DFT results

Sb4GaVO10 (Cm); PW91; calculated direct gap E<sub>g</sub>,dir: 2.172 eV
orthorhombic TiGeO<sub>4</sub> (Cmmm), under 2.5 GPa pressure; CHGNet 0.3.0 (machine-learned potential); volume: 10 Å³ per atom
orthorhombic ordered Ta<sub>0.25</sub>Nb<sub>0.75</sub>N (Pmm2), -1% (001) biaxial strain; GGA-PBE; volume: 11 Å³ per atom
monoclinic NbAs<sub>2</sub> (C2/m), C2 before optimization; GGA-PBEsol (remark: doubtful: it includes the strain energy of another functional's geometry); ΔE<sub>f</sub>: -0.5 eV atom⁻¹
HfGeSi4N8 (R3m), -3% biaxial strain in the (10-10) plane; GFN1-xTB (tight binding); volume: 9 Å³ per atom
YScMn2O6 (P-3m1); MACE-MPA-0 (machine-learned potential) (remark: not the ground state); elastic modulus C<sub>44</sub>: 99.32 GPa
rhombohedral Tl<sub>6</sub>TeO<sub>6</sub> (R-3); GGA-PBE; m<sub>e</sub>*: 0.46 m₀
hexagonal ordered Si<sub>0.5</sub>Ge<sub>0.5</sub> (P-6m2); GGA-PBE; mass per unit volume: 3.802 g/cm³; mean nearest-neighbour distance: 2.419 Å; length of lattice vector a: 3.946 Å; lattice constant c: 13.05 Å; mean Ge-site bond distance (CN = 4): 2.449 Å
tetragonal Ba<sub>2</sub>ZnH<sub>6</sub> (I4/mmm), using the Pb<sub>2</sub>ZnH<sub>6</sub> cell parameters; HSE; calculated band-gap energy: 1.6 eV
CoCl2 (P-3m1), on the lattice of CoBr2; rVV10; min. optical phonon freq. at Γ (imag. as negative): 140.0 1/cm
hexagonal MoN (P6<sub>3</sub>/mmc); GGA-PBEsol; D(E) averaged from about 0.2 eV below to about 0.2 eV above E<sub>F</sub>: 0.381 states/eV per atom
Co3NiSiPb (P3m1); GGA-PBEsol; length of lattice vector a: 3.931 Å; lattice constant c: 5.733 Å; mass per unit volume: 10.19 g/cm³; mean nearest-neighbour distance: 2.347 Å; minimum first-shell distance around Pb: 2.614 Å; maximum first-shell bond length around lead: 3.184 Å
Li2MgMn3O8 (R-3m); LAK; net spin moment: 0.6 μ_B/atom; vs expt.: Li2MgMn3O8 (P4332): net moment 0.643 μB/atom (roughly, at 1.8 K, by magnetisation measurements, on a polycrystal)
tetragonal ordered Hf<sub>0.5</sub>Ti<sub>0.5</sub>V<sub>2</sub>H<sub>4</sub> (I-4), under 16 GPa pressure; r²SCAN; D(E) averaged from about 0.4 eV below to about 0.4 eV above E<sub>F</sub>: 0.434 states/eV per atom
trigonal ordered Cd<sub>0.5</sub>Hg<sub>0.5</sub>S (P3m1); PBE+D3(BJ) (remark: without LO-TO splitting); highest Γ-point phonon frequency: 286 1/cm
orthorhombic TiSiO<sub>4</sub> (Cmmm), -2.25% uniaxial strain parallel to [100]; r²SCAN0; calculated direct gap E<sub>g</sub>,dir: 3.772 eV
orthorhombic ordered Ga<sub>0.75</sub>Al<sub>0.25</sub>As (Amm2); WC; calculated direct gap E<sub>g</sub>,dir: 0.274 eV; vs expt.: Ga0.75Al0.25As (alloy, F-43m): band gap 1.81 eV (film, 300 K, direct, reflectivity)
Cu<sub>2</sub>WS<sub>4</sub>, 2D sheet, isotropic in-plane strain of +4%; PET-OMat-S (machine-learned potential) (remark: without LO-TO splitting); highest Γ-point phonon frequency: 440 1/cm
ordered Sn<sub>0.5</sub>Ge<sub>0.5</sub>Te, 2D sheet, isotropic in-plane strain of +1%; revPBE (remark: doubtful); electron affinity (EA): 3.3 eV
BSb, 2D sheet, isotropic in-plane strain of +1.2%; GGA-PBE; electron affinity (EA): 4.2 eV
orthorhombic WTiO<sub>4</sub> (Cmmm); CHGNet 0.3.0 (machine-learned potential) (remark: doubtful: it relaxed to a cell whose proportions differ from the given one's by over 8%); volume: 12 Å³ per atom
cubic RbCaHfNbO<sub>6</sub> (F-43m), using the KCaHfNbO<sub>6</sub> cell parameters; HSE; calculated band-gap energy: 3.9 eV
h-BN (P6<sub>3</sub>/mmc), +1% uniaxial strain parallel to [11-20]; GFN1-xTB (tight binding); ΔE vs. the undeformed cell: 2.172 meV atom⁻¹; uniaxial normal stress (compression negative): 7.561 GPa
tetragonal Sr<sub>2</sub>TiNbO<sub>6</sub> (P4/mmm), +2.4% uniaxial strain parallel to [001]; TPSS; D(E) averaged from about 0.2 eV below to about 0.2 eV above E<sub>F</sub>: 0.194 states/eV per atom
cubic ordered Na<sub>1.5</sub>Li<sub>0.5</sub>O (Pn-3m); r²SCAN; length of lattice vector a: 5.328 Å; mass per unit volume: 2.370 g/cm³; mean nearest-neighbour distance: 2.307 Å
trigonal Si<sub>2</sub>CGe (P3m1), +1.5% (0001) biaxial strain; GGA-PBE; strain along the (0001) plane normal: -0.513 %
monoclinic Ti<sub>4</sub>FeS<sub>8</sub> (C2/m), under 2.5 GPa pressure; GGA-PBEsol; D(E) averaged from about 0.4 eV below to about 0.4 eV above E<sub>F</sub>: 0.453 states/eV per atom
Sc2O3 (R3m); GLLB-SC; calculated band-gap energy: 5.9 eV; vs expt.: Sc2O3 (Ia-3): band gap 6.0 eV (approximate)
tetragonal Eu<sub>3</sub>In<sub>2</sub>O<sub>5</sub>F<sub>2</sub> (I4/mmm), using the Ba<sub>3</sub>In<sub>2</sub>O<sub>5</sub>F<sub>2</sub> cell parameters; GGA-PBEsol; calculated band-gap energy: 0.0 eV
rock-salt BaSe (Fm-3m), +1.5% biaxial strain in the (001) plane; GGA-PBEsol; volume: 37 Å³ per atom; vs expt.: unstrained BaSe (Fm-3m): volume 35.94 Å³/atom (diffraction)
monoclinic Zr<sub>7</sub>C<sub>3</sub>N<sub>4</sub> (C2/m), +0.8% (001) biaxial strain; GGA-PBE; length of lattice vector a: 14.45 Å; lattice parameter b: 3.313 Å; lattice constant c: 8.021 Å; mass per unit volume: 6.830 g/cm³; mean nearest-neighbour distance: 2.315 Å; minimum first-shell distance around N: 2.311 Å
cementite-type Pd<sub>3</sub>P, +1.6% uniaxial strain parallel to [010]; AM05; D(E) averaged from about 0.4 eV below to about 0.4 eV above E<sub>F</sub>: 0.385 states/eV per atom